First-principles data

1. NbN, (10-10) film, about 8 Å thick, with Ta for the outermost Nb: DFT (LDA) DOS within ~0.2 eV of EF 0.490 states/eV per atom
2. alpha-LiAlO2(11-20) surface, 8.5 Å film: DFT (r2SCAN) calculated Eg (direct) 4.161 eV
3. FeB-type TiSi, neutral interstitial C atom, 32-atom cell: DFT (PBEsol) DOS within ~0.4 eV of EF 0.443 states/eV per atom
4. Y2C2IBr, neutral Y vacancy (site 1 of 2) in a sheet, 24-atom cell, from the pure elements: DFT (PBE) defect formation energy 3.99 eV
5. hexagonal GeSb4Te7, neutral Sb vacancy (site 2 of 2), 36-atom cell, from the pure elements: SevenNet-0 (machine-learned potential) (remark: doubtful: it includes the strain energy of another functional's geometry) defect formation energy 0.78 eV
6. FeTeSe(100) surface [Pmn2_1], 3.8 Å film: DFT (PBE) (remark: doubtful) specific surface energy 0.69 J/m2
7. tetradymite-type Sb2SeTe2 [R-3m], sheet, 1 layer: DFT (LDA) ionization energy 4.98 eV
8. WSTe [P-3m1], As dopant on a Te site, under -2.25% of biaxial strain in the (0001) plane (on the ordered crystal's own axes), 1 in 8: PBE+D3(BJ) a 3.246 Å, unit-cell parameter c 12.87 Å, average distance from the impurity site to the 3 nearest atoms 2.569 Å, ΔV/V (per-atom volumes) -1.506 %
9. SrFe2As2(101) surface [I4/mmm], 7.4 Å film: DFT (PBEsol) mean nearest-neighbor separation 2.427 Å, film thickness measured between the outermost atomic centers 5.630 Å, minimum atomic pair distance r_min 2.225 Å
10. Ba3Al3SiGe2 [R32]: optB88-vdW DOS within ~0.4 eV of EF 0.536 states/eV per atom
11. TiSn3Se8 [P-3m1], neutral interstitial Cu atom, 36-atom cell, from the pure elements: vdW-DF-cx (remark: doubtful: it includes the strain energy of another functional's geometry) defect formation energy 0.40 eV
12. ThB12(001) surface [Fm-3m], 7.6 Å film: rVV10 DOS within ~0.2 eV of EF 0.418 states/eV per atom
13. CaZn2As2(11-20) surface [P-3m1], 8.4 Å film: DFT (PBE) mean nearest-neighbor separation 2.593 Å, film thickness measured between the outermost atomic centers 6.616 Å, minimum atomic pair distance r_min 2.482 Å
14. LaThZn [Ima2]: DFT (PBEsol) formation energy per atom -0.11 eV atom⁻¹
15. rock-salt VC(001) surface, 16.6 Å film: DFT (PBE) mean nearest-neighbor separation 2.032 Å, film thickness measured between the outermost atomic centers 14.64 Å, minimum atomic pair distance r_min 1.929 Å
16. BiSbNb2Cl16 [C2]: MACE-MPA-0+D3(BJ) (machine-learned potential) formation energy per atom -1.30 eV atom⁻¹
17. Mo2S3Se [P21/m], sheet, 2 layers: r²SCAN+D3(BJ) ionization energy 5.21 eV
18. RbLiF2 [C2/c]: HSE06@PBE calculated VBM–CBM gap 8.65 eV
19. perovskite KMgF3 [Pm-3m]: DFT (PBEsol) atomic volume 12.7 Å³ per atom [experiment: volume = 12.67 Å³/atom (diffraction)]
20. Ga2AlN3 [P6_3mc], neutral Al vacancy, 48-atom cell: DFT (PBE) calculated HOMO-LUMO energy gap ΔEHL 0.057 eV
21. ordered ZnS0.5Se0.5 [P3m1], Cd dopant on a Zn site (next to 1 S and 3 Se), 1 in 18: DFT (r2SCAN) (remark: doubtful) substitutional energy 0.52 eV
22. Li5AgCl6 [C2/m], neutral Li vacancy (site 3 of 3), 24-atom cell: RPBE+D3 calculated largest energy gap near the Fermi level 4.093 eV, calculated HOMO-LUMO energy gap ΔEHL 0.000 eV
23. Al6N5P [P3m1], neutral interstitial H atom, 36-atom cell: revPBE (remark: doubtful) DOS within ~0.4 eV of EF 0.087 states/eV per atom
24. WTiS2Se2 [Cm]: PBE+D3(BJ) DOS within ~0.2 eV of EF 0.440 states/eV per atom